HSE12+SOC gives an isolated sheet of SbSeCl [R-3m, rhombohedral] (layer count 2) a valence band maximum below the vacuum level of 6.3 eV.
r2SCAN+SOC predicts that K_Cs in Cs2SbOF5 [I4mm, tetragonal] (substituted fraction x = 1/8) has a substitution energy of 0.3 eV.
HSE06+D3(BJ) gives Pb_Sn in TaSn2S4Se2 [P-3m1, trigonal] (substituted fraction x = 1/8) (remark: doubtful: it includes the strain energy of another functional's geometry) a substitution energy of 1.6 eV.
EAM (force field) predicts that a (10-10)-oriented surface of intermetallic Co3PtNi3 [P6_3/m, hexagonal] (11.5 Å slab) has a surface energy of 2.2 J/m2.
SevenNet-0 (machine-learned potential) gives Sr_Ba in barium zinc rhenium oxide Ba2ZnReO6 [Fm-3m, cubic] (substituted fraction x = 1/8) a substitution energy of 0.1 eV.
optB86b-vdW gives V3Si2 [P4/mbm] a DOS within ~0.2 eV of EF of 0.890 states/eV per atom.
PBEsol predicts that V_Zr (q = 0) (next to 3 C and 3 N) in Hf2Zr3C2N3 [Cm, monoclinic] (simulation box of 30 atoms) has a DOS within ~0.4 eV of EF of 0.239 states/eV per atom.
PBEsol gives ReWCr10 [P-1] a longitudinal sound speed in the polycrystalline material of 6.750 km/s, an isotropic aggregate VS of 3.604 km/s and an elastic Debye temperature θD of 525.3 K.
PBEsol gives V_Yb (q = 0) in ytterbium manganese germanide YbMn2Ge2 [I4/mmm, tetragonal] (25-atom cell, chemical potentials of the pure elements) a formation energy of 3.8 eV.
PBEsol predicts that the palladium silicide Pd2Si [P31m, trigonal] has a unit cell dimension a of 6.457 angstrom and a c-axis lattice parameter of 3.458 angstrom.
HSE06 gives Sn_Sc in strontium scandium oxide SrSc2O4 [Fd-3m, cubic] (substituted fraction x = 1/8) a computed largest Eg near the Fermi energy of 3.499 eV and a computed E_gap (HOMO-LUMO) of 0.000 eV.
HSE06 predicts that Al_Zn (site 1 of 2) in intermetallic Ca2Zn3 [Immm, orthorhombic] (doped with 8.33% aluminum) has a DOS within ~0.4 eV of EF of 0.419 states/eV per atom.
OFR2 predicts that a (101)-oriented surface of intermetallic IrAuSn4 [P4/mmm, tetragonal] (15.0 Å slab) (remark: doubtful: it includes the strain energy of another functional's geometry) has a surface energy of 0.6 J/m2.
r²SCAN gives S_P in yttrium platinum phosphide YPt3P [Pm, monoclinic] (substituted fraction x = 1/6) a substitution energy of 1.3 eV.
HSE06 predicts that P substituting for C (site 2 of 2) in Ta4AlC3 [P63/mmc] (4.17% P) has a DOS within ~0.4 eV of EF of 0.268 states/eV per atom.
PBEsol gives YTaN2O [Pmc2_1, orthorhombic] a computed Eg (direct) of 2.597 eV. When YTaN2O (alloy, Pnma) is measured, the band gap is 2.1 eV (diffuse reflectance).
r²SCAN gives the niobium platinum germanide NbPtGe [Pnma, orthorhombic] a unit cell dimension a of 6.525 angstrom, a unit-cell edge length b of 3.903 angstrom, a c-axis lattice parameter of 7.553 angstrom, a ρ of 12.45 g cm⁻³, a mean NN distance of 2.526 angstrom and a Pt–neighbour distance averaged over the 4 closest atoms of 2.493 angstrom. When NbPtGe (Pnma) is measured, a = 6.447, b = 3.927, c = 7.502 Å (powder XRD, on the paper's own axes).
PET-MAD-S 1.6 (machine-learned potential) gives Pb4Sn4S2Te3Se3 [P2/m] an average volume per atom of 30 Å3/atom.
MACE-MPA-0 (machine-learned potential) predicts that the hafnium copper silicide Hf3Cu4Si2 [P-62m, hexagonal] has a heat of formation of -0.5 eV/atom.
r²SCAN gives the (100) surface of ScAl2Si [I-4m2] (3.9 Å film) a work function of 4.0 eV.
HSEsol predicts that Nb4AuSiC2 [P-6m2] has a computed electronic band gap of 0.0 eV.
r2SCAN0 gives F_O in magnesium zirconium oxide Mg2ZrO4 [I4_1/amd, tetragonal] (substituted fraction x = 1/16) a computed largest Eg near the Fermi energy of 3.884 eV, a computed E_gap (HOMO-LUMO) of 2.793 eV, a net spin magnetic moment per cell of 1 μB and a maximum local spin moment of 0.230 μB.
PBEsol gives Ga_Al in Ti8Al2C3N3 [P-3m1, trigonal] (doped with 25% gallium) a DOS within ~0.4 eV of EF of 0.321 states/eV per atom.
r2SCAN+rVV10 gives Fe_Zn in kesterite Cu2ZnSnS4 (substituted fraction x = 1/4) a computed largest Eg near the Fermi energy of 0.359 eV and a computed E_gap (HOMO-LUMO) of 0.359 eV.